Simulation summary

formula	symmetry	case	experimental value	method	remark	calculated energy band gap [eV]
ordered Rb0.25K0.5Na0.25I	#10	-	-	HSE12s	-	4.65
LiSeAsS	#6	-	-	WC	-	0.30
Sr2H4SeS3	#8	-3% uniaxial strain along [001]	-	rVV10	-	2.90
SrAl2PtPb	#107	-	-	HSE06	-	0.00
lead metasilicate (PbSiO3)	#221	-	-	HSE06	-	2.84
tin sesquioxide (Sn2O3)	#148	+1.2% biaxial strain in the (0001) plane	-	HSE06	-	3.18
Ru3ZrSi2	#164	-	-	PBEsol	-	0.00
Zr3Ti3CuSe2	#189	-	-	HISS	-	0.00
magnesium metavanadate (MgV2O6)	#12	-3.6% uniaxial strain along [100], other dimensions held	-	PBE0-1/3	doubtful: a label or description may not fit the structure that was computed	5.85
NaSbTe2	#12	-	NaSbTe2 (alloy, Fm-3m): band gap = 0.47 eV	PBE0	-	1.66
NaHSe	C2	on the lattice of NaHS	-	HSE06	-	3.61
LaPbSbO6	#149	at 5 GPa	-	HSE06	-	3.88